Simulation summary

HfNbPt$_2$Si$_2$ [Pmn2$_1$] | LDA | density of states within about 0.4 eV of the Fermi level 0.468 states/eV per atom
BaHgO$_2$ [R$\bar{3}$m] | PBEsol | energy of formation -1.69 eV/atom
SnSeS [I212121], 1 + 1 superlattice | mBJ (remark: doubtful) | hole mass (harmonic mean over directions) 2.622 m_e
Ba4CuAuAs2 [P4/mmm], 1 + 1 superlattice | LDA | computed band gap 0.31 eV
PbTlSeBr [R3m] | MVS | computed band gap 1.11 eV
Hf$_2$Ti$_2$In [Pmmm], 1/1 superlattice | PET-OMat-S (machine-learned potential) | volume 20.3 Å³/atom
CdTiAlGa [Pmmm], 1 + 1 superlattice | HSE06 | energy of formation -0.25 eV/atom
ordered Mg$_{0.5}$Zn$_{0.5}$Pd$_3$Cu$_2$ [P$\bar{3}$m1], 1/1 superlattice | SevenNet-l3i5 (machine-learned potential) | bulk modulus 137 GPa
CsRbBr2Cl4 [R-3m], 1 + 1 superlattice | PBEsol+D3 | energy of formation -1.36 eV/atom
CsK$_2$Au$_3$As$_2$ [R$\bar{3}$m] | HSE06 | volume 29.9 Å³/atom
Mg$_2$HgAs$_2$ [P3m1] | r2SCAN | median energy of the optical transitions 2.833 eV
2H beta-CuCNS | r2SCAN | mean electron mass 0.76 m_e
FeCoRuGe [F-43m], 1 + 1 superlattice | PET-OMat-S (machine-learned potential) | energy of formation -0.13 eV/atom
ordered Mg$_{0.5}$Cd$_{0.5}$S [I$\bar{4}$2d] | r2SCAN | energy of formation -1.23 eV/atom
cadmoselite (CdSe) | PBEsol | shear modulus (Hill average) 14.81 GPa | Young's modulus (Hill average) 40.58 GPa | elastic constant C11 72.97 GPa | elastic constant C12 44.55 GPa | elastic constant C13 38.03 GPa | elastic constant C33 82.51 GPa; vs expt.: shear modulus = 15.3 GPa, Young's modulus = 42 GPa, C11 = 74.6 GPa (hexagonal, 298 K, ultrasound), C12 = 46.1 GPa, C13 = 39.3 GPa (single crystal, 298 K), C33 = 84.51 GPa (single crystal, 300 K)
PdTeSe [P3m1], 1/1 superlattice | r2SCAN+D3(BJ)+SOC | density of states within about 0.4 eV of the Fermi level 0.423 states/eV per atom
ordered Hf$_{0.25}$Zr$_{0.25}$Ti$_{0.5}$Te$_2$ [P2/m], 1/1 superlattice | vdW-DF2 (remark: doubtful: the k-mesh, or the interpolation on it, may be too coarse) | density of states within about 0.4 eV of the Fermi level 0.461 states/eV per atom
Pt$_3$Mg$_2$In [P4/mmm] | HSE12 | density of states within about 0.4 eV of the Fermi level 0.216 states/eV per atom
ZnPd$_3$ [P6$_3$/mmc] | HSE06 (remark: doubtful: it includes the strain energy of another functional's geometry) | energy of formation -0.42 eV/atom
TiCdMg$_2$ [P4/mmm] | r2SCAN | density of states within about 0.4 eV of the Fermi level 0.823 states/eV per atom
ordered Zr$_{0.5}$Ti$_{0.5}$Te$_2$ [C2/m] | r2SCAN+D3(BJ) | volume 28.9 Å³/atom
NiPtGe$_4$ [P2/m], 1/1 superlattice | SG4 | volume 16.1 Å³/atom
TiNiSi-type MnNiSi | r2SCAN | volume 12.0 Å³/atom
Mn2CoNi [Cmmm] | r2SCAN | net moment 2.12 μB/atom
YGaGe$_2$ [P4/mmm] | LDA | computed band gap 0.00 eV
CoSe, two-dimensional crystal, parallel-stacked bilayer, Se on top of Se | r2SCAN | work function 4.51 eV
AuAlZn [P4/mmm], 4/4 superlattice | LDA | density of states within about 0.4 eV of the Fermi level 0.314 states/eV per atom
Ca$_2$In$_2$S$_5$, two-dimensional crystal, untwisted bilayer, S over a subsurface S site of the other layer | HSE06+D3 | ionization energy 6.24 eV
Mn$_2$PtNi$_3$ [P4/mmm] | PBEsol+DMFT | largest lasting moment of a d shell in the paramagnet 3.453 μB | largest instantaneous moment of a d shell 3.628 μB
VSe2H, sheet | HSE06+D3 | computed band gap 2.35 eV
ordered CsSn$_{0.5}$Ge$_{0.5}$I$_3$ [R3m], 2/2 superlattice | PET-OMat-S (machine-learned potential) | volume 48.6 Å³/atom
Rh3Co [Pm-3m] | PBEsol | energy of formation 0.06 eV/atom